Simulation summary

In the lab, C (Fd-3m) shows a shear modulus of 535.7 GPa (diamond, isotropic polycrystal average), a Young's modulus of 1000 GPa (diamond, type IIa), a C11 of 1079 GPa (cubic, single crystal), a C12 of 124 GPa (diamond, single crystal, 298 K), a C44 of 576.8 GPa (diamond structure) and a Poisson's ratio of 0.07 (diamond, 298 K). revPBE predicts that cubic diamond (carbon) has a shear modulus (Hill average) of 519.5 GPa, a Young's modulus (Hill average) of 1114 GPa, an elastic constant C11 of 1056 GPa, an elastic constant C12 of 123.4 GPa, an elastic constant C44 of 558.4 GPa and a Poisson's ratio (Hill average) of 0.072. HSEsol predicts that the (100) surface of InGaS2 (space group Pmn21) (5.7 Å film) has a computed band gap of 1.34 eV. DFT (LDA) gives MnNiCl2I2 (space group Cm, monoclinic) a magnetic moment of 1.14 μB per atom. revPBE+D3(BJ) gives Ca12Bi2PSb3O3 (space group Fmm2, orthorhombic) a computed band gap of 0.92 eV. DFT-PBEsol predicts that a (100)-oriented Hf4N3 surface (space group I4/mmm, tetragonal) (11.3 Å film) has a work function of 2.51 eV. In the lab, AlTaO4 (alumotantite, Pbcn) shows a density of 7.47 g/cm³. DFT (r2SCAN) predicts that aluminium tantalate (AlTaO4) (space group Cmc2_1, orthorhombic) has a lattice constant a of 3.600 Å, a lattice constant b of 16.00 Å, a lattice constant c of 4.941 Å, a density of 6.345 g/cm³, a mean distance to the nearest neighbour of 1.833 Å and a mean distance from Ta to its 5 nearest neighbours of 1.943 Å. MACE-MPA-0 (machine-learned potential) gives CuAl7 (space group Pmmm, orthorhombic) a volume of 15.8 Å³ per atom. DFT-PBEsol gives the (101) face of nickel monosulfide (NiS) (space group P4_2/mmc, tetragonal) (8.5 Å film) an ionization energy of 5.27 eV. In the lab, Bi2TeI (R-3m) shows a = 4.38 Å (XRD). r²SCAN+D3(BJ) gives Bi2TeI (space group R-3m) a lattice constant a of 4.381 Å and a lattice constant c of 55.31 Å. In the lab, HfBr4 (Pa-3) shows a formation enthalpy of -767.3 kJ/mol, or -1.591 eV/atom (298.15 K). DFT (LDA) gives hafnium tetrabromide (HfBr4) (space group P2/c, monoclinic) (remark: doubtful: it includes the strain energy of another functional's geometry) a formation energy of -1.72 eV per atom. DFT-PBE predicts that LiMg3Ag4 (space group Im-3m, cubic) has a formation energy of -0.25 eV per atom. PBEsol+D3 gives In6Se5S (space group P1, triclinic) a computed widest gap near the Fermi level of 0.407 eV and a computed gap between filled and empty levels of 0.407 eV. DFT-PBE predicts that a sheet of ZrSe2 has an electron affinity of 5.12 eV. DFT-PBEsol gives Al2NP (space group R3m, rhombohedral) (under -1.5% of biaxial strain in the (0001) plane (on the ordered crystal's own axes)) a computed gap between filled and empty levels of 0.000 eV and a computed widest gap near the Fermi level of 0.336 eV. DFT-PBE predicts that PdNi3Si4 (space group Pm, monoclinic) has a density of states within about 0.4 eV of the Fermi level of 0.288 states/eV per atom. DFT-PBEsol predicts that ordered Sn0.375Si0.625 (space group R3m, rhombohedral) (under +1.6% of biaxial strain in the (0001) plane) has a density of states within about 0.4 eV of the Fermi level of 0.068 states/eV per atom. WC gives a (101)-oriented Cu2TlS2 surface (space group I4/mmm, tetragonal) (10.7 Å film) (remark: doubtful: it includes the strain energy of another functional's geometry) a surface energy of 0.45 J/m². MACE-MPA-0 (machine-learned potential) predicts that Cs2NbSbO6 (space group Fm-3m, cubic) has a volume of 14.5 Å³ per atom. DFT (LDA) gives a sheet of W2Se3Te (space group Pmn21) (1 layer) (remark: doubtful) an ionization energy of 5.02 eV. DFT (LDA) predicts that the (010) surface of Cu2Al5 (space group P-1) (5.7 Å film) has a work function of 4.35 eV. Experiment gives PdPtF6 (R-3) a volume of 13.11 Å³/atom (diffraction). DFT-PBE gives PdPtF6 (space group R-3, rhombohedral) a volume of 14.4 Å³ per atom. PET-OMat-S (machine-learned potential) gives zinc-blende germanium carbide a bulk modulus of 163 GPa. DFT-PBEsol predicts that a slab model of the (100) surface of InGaAlAs3 (about 8 Å thick ({100} on the underlying tetragonal axes), with P for the outermost As) has a computed band gap of 1.01 eV. Stillinger-Weber (force field) predicts that CdHgZnTe3 (space group Cm, monoclinic) has a shear modulus (Hill average) of 17.82 GPa, a Young's modulus (Hill average) of 47.30 GPa, a Poisson's ratio (Hill average) of 0.327, a longitudinal speed of sound in a polycrystal of 3.239 km/s, a transverse speed of sound in a polycrystal of 1.643 km/s and an elastic Debye temperature of 172.9 K.